First-principles data

Within PBEsol, Mg₃Pd₆Sn (space group P4/mmm, No. 123) is found to have a crystallographic density D_x of 8.88 g/cm^3, an energy relative to competing phases of 70 meV atom⁻¹ and a D(E_F) of 0.29 per eV per atom. Ba₃Al₂Sb₄ (space group Fdd2, No. 43) was studied in r²SCAN, where its magnetic moment per atom equals 0.00 Bohr magnetons per atom. ThVN₃ (space group C2/c, No. 15) (temperature: 300) was studied in r²SCAN, where its max. principal κ_L (300 K, BTE, r2SCAN) equals 5.31 W/m·K, its average lattice thermal conductivity κ_L at 300 K without isotope scattering (Boltzmann transport equation, r2SCAN) equals 3.69 W/m·K, its fractional four-phonon contribution to the inverse lifetime of heat-carrying phonons at 300 K from Boltzmann transport theory at the r2SCAN level equals 8.8 %, its phonon mean free path at 50% cumulative lattice thermal conductivity at 300 K (BTE, r2SCAN) equals 10.0 nm, its phononic thermal conductivity κ_ph parallel to the crystallographic a axis at 300 K from the BTE at the r2SCAN level equals 2.93 W/m·K and its b-axis lattice thermal conductivity at 300 K from the Boltzmann transport equation with r2SCAN equals 2.85 W/m·K. CdZnIn₄Sn₂As₈ (space group P-42m, No. 111) was studied in rev-vdW-DF2, where its formation energy from the elements equals -0.17 eV per atom. Hf₄CN₃ (space group P4/mmm, No. 123) was studied in PBEsol, where its bulk modulus B equals 275 GPa. AuAlSnTe4 (space group C2) was studied in phonons at Γ and the response to a field (r²SCAN+rVV10), where its static dielectric constant ε_s (AMSET input) equals 11.1 and its effective polar-optical-phonon (POP) energy equals 16 meV. TlNbO₂F₂ (space group Pc, No. 7) was studied in r²SCAN, where its pressure coefficient of the mean refractive index equals 23.11 10⁻³ per GPa, its maximum stress-optic coefficient equals 137.52 per TPa, its maximum M_2 (longitudinal acoustic mode) equals 90.08 10⁻¹⁵ s³/kg and its largest Brillouin scattering figure of merit n⁷p²/ρv equals 950.6 10⁻⁹ m² s/kg. ScPt2Pb (space group P63/mmc) was studied in r²SCAN, where its calculated band gap E_g equals 0.00 eV. Within r²SCAN+rVV10, the (10-1) AgTe₄ surface (space group C2, No. 5) is found to have a γ_surf of 0.35 J m⁻². Within AMSET without the carriers' screening of phonons (r²SCAN's bands fitted to HSE06's, with spin-orbit coupling), NaAg₃NiPdO₆ (space group R3c, No. 161) (temperature: 600, bands: hse06, carriers: electrons, doping: 19) is found to have an AMSET thermopower at n = 10¹⁹ cm⁻³ and T = 600 K of -520 μV K⁻¹, a maximum n-type power factor along the best axis at 600 K (AMSET) of 64.9 μW/(cm K²) and a best-to-worst-axis S²σ ratio at 600 K from AMSET, at the electron concentration that maximizes the best-axis S²σ of 4.9. Within r²SCAN, PKU-5 (Al4B6O15) is found to have a static relative permittivity of 5.5. TiSnWO₆ (space group Pna2₁, No. 33) was studied in r²SCANh, where its magnetic moment per atom equals 0.00 Bohr magnetons per atom. MgHf(BO₃)₂ (space group R-3, No. 148) was studied in r²SCAN, where its rigidity modulus equals 87 GPa and its modulus of elasticity in tension equals 218 GPa. Within r²SCAN+U, TiNbO₄ (space group C2/m, No. 12) is found to have a crystallographic density D_x of 5.10 g/cm^3 and an energy relative to competing phases of 29 meV atom⁻¹. GaAl₂BO₆ (space group Pna2₁, No. 33) (gap: G0W0) was studied in r²SCAN with the gap of G₀W₀@r²SCAN, with independent particles, where its largest principal static electronic refractive index n(0) equals 1.70 and its single-oscillator energy E_0 equals 15.8 eV. GeN₂S₂O₈F₆ (space group C2/m, No. 12) was studied in HSE06, where its calculated band gap E_g equals 3.37 eV. The (102) surface of ZnCrTe2 (space group I-42d) was studied in r²SCAN, where its work function equals 5.02 eV. Li3Zr4Ni4In3Pb (space group R3m) (temperature: 300) was studied in Boltzmann equation in PET-OMat, on a structure that the potential relaxed and DFT didn't, where its orientationally averaged κ_ph at T = 300 K from the BTE with MLIP force constants equals 5.14 W/m·K, its MLIP-BTE lattice thermal conductivity κ_L in the best-conducting direction at 300 K equals 5.63 W/m·K, its min. principal κ_L (300 K, BTE, MLIP) equals 4.16 W/m·K, its ratio of maximum to minimum directional lattice thermal conductivity at 300 K from the Boltzmann transport equation with a machine learning interatomic potential equals 1.35, its mean phonon thermal conductivity κ_ph at 300 K for isotopically pure material (Boltzmann transport, machine-learned force field) equals 5.33 W/m·K and its avg. phonon linewidth/frequency (300 K, BTE, ML potential) equals 0.60 %. Within strained cells' levels (r²SCAN, without spin-orbit coupling), InGa3N4 (space group Cm) is found to have a deformation potential E_def of the valence band of 2.4 eV. magnesium indium oxide (space group R3m, No. 160) was studied in HSE06, where its calculated E_g^dir equals 2.99 eV. FeNi (space group I4₁/amd, No. 141) was studied in r²SCAN, where its magnetic moment per atom equals 1.84 Bohr magnetons per atom. In the lab, Fe0.5Ni0.5 (alloy, Fm-3m) shows a saturation moment per atom of 1.65 μB (magnetisation). BaCaMgTe₃ (space group Pnma, No. 62) was studied in evGW0, where its calculated band gap E_g equals 3.23 eV. Within r²SCAN, the (100) iron germanium sulfide surface (space group P-42m, No. 111) is found to have a γ_surf of 0.47 J m⁻². Within HSE06, Ba₃Sc₂IrO₉ (space group P-3m1, No. 164) is found to have a formation energy from the elements of -2.66 eV per atom. Within the bands' velocities (r²SCAN, with PBEsol's spin-orbit correction), La₂AsTe (space group R-3m, No. 166) (spin-orbit: if heavy) is found to have a r2SCAN plasma energy including any spin-orbit correction of 3.55 eV. The (110) surface of Na2NiTiO4 (space group Pbcm) was studied in r²SCAN+U, where its γ_surf equals 0.99 J m⁻². Within r²SCAN+U, Mg₆Ni₅O₁₂ (space group P3₁, No. 144) is found to have a volume per atom of 9.4 Å^3/atom. SrBi₂O₆ (space group P-31m, No. 162) was studied in r²SCAN, where its magnetic moment per atom equals 0.00 Bohr magnetons per atom. α-cadmium diphosphide was studied in AMSET without the carriers' screening of phonons (r²SCAN's bands fitted to HSE06's, with spin-orbit coupling), where its n-type carrier mobility at 900 K computed with AMSET equals 16 cm²/Vs, its maximum n-type power factor at 900 K (AMSET) equals 23.2 μW/(cm K²), its AMSET thermopower at n = 10¹⁹ cm⁻³ and T = 900 K equals -495 μV K⁻¹, its maximum n-type thermoelectric figure of merit at 900 K for an assumed κ_L equals 1.24, its electron drift mobility along the second-best axis at T = 900 K from AMSET equals 15 cm²/Vs and its electron POP scattering rate at 900 K (undoped crystal) equals 127.8 per ps. Within ensemble Monte Carlo (on r²SCAN's valleys corrected by HSE06), NaBeP (space group P4/nmm, No. 129) (bands: hse06, direction: fastest, kelvin: 300, field: 100, length: 50) (remark: with couplings borrowed from higher states) is found to have a Monte Carlo electron mobility along the field of 200 cm²/Vs. Within r²SCAN+U, YCuPt₂O₆ (space group Cmmm, No. 65) (remark: the magnetic order is undecided) is found to have a magnetic moment per atom of 0.00 Bohr magnetons per atom. Within r²SCAN+rVV10, PaNb₃O₁₀ (space group P6/mmm, No. 191) is found to have a calculated E_g^dir of 2.05 eV.